DFT results

Calculations on zircon-type holmium chromate(V) with PBEsol (remark: doubtful) yield a lattice constant a of 7.105 Å, a lattice constant c of 6.169 Å, a density of 5.992 g/cm³, a mean distance to the nearest neighbour of 1.783 Å and a shortest distance between two atoms of 1.679 Å. In experiments on it, a = 7.12, c = 6.255 Å (diffraction).
Calculations on Ni4Cu3Zn (I4/mmm) with PBEsol yield a bulk modulus of 192 GPa.
With HSE06, we obtain for CaCu2AsP (P3m1) a calculated band gap of 0.0 eV.
With LDA, we obtain for the (110) surface of V2CrMn (Fm-3m) (slab thickness = 4.0 Å) a density of states within about 0.2 eV of the Fermi level of 1.406 states/eV per atom.
Calculations on the (100) surface of BaZn2AlSn (I4mm) (6.9 Å film) with rMS-RPBEl (remark: doubtful: it includes the strain energy of another functional's geometry) yield a surface energy of 0.7 J/m2.
Calculations on a neutral missing Pd atom (v_Pd) (next to 4 La and 8 Pd) in LaPd6Bi (P4/mmm) (supercell size: 32 atoms) with optB88-vdW yield a density of states within about 0.4 eV of the Fermi level of 0.396 states/eV per atom.
Calculations on a neutral missing N atom (Va_N) (site 3 of 3) in Nb4VC2N3 (P3m1) (supercell size: 40 atoms) with r2SCAN yield a density of states within about 0.4 eV of the Fermi level of 0.451 states/eV per atom.
Calculations on MgY2HfO6 (P21/c) with HSE06 yield a formation energy of -3.5 eV/atom.
Calculations on a Mn atom occupying a Sc lattice site (Mn_Sc) (12-fold site) in Sc6MoAs2 (P-62m) (1 out of 18) with SevenNet-l3i5 (machine-learned potential) yield a substitution energy of 0.5 eV.
Calculations on the (001) surface of Ti3TaMo8 (Immm) (9.5 Å film) with HSE06 yield a calculated band gap of 0.0 eV.
With WC, we obtain for the (110) surface of Sc2RhZn (Fm-3m) (slab thickness = 6.9 Å) a work function of 3.6 eV.
Calculations on SrAgVTe3 (P21/m) with r2SCAN yield a net magnetic moment of 0.3 μB/atom.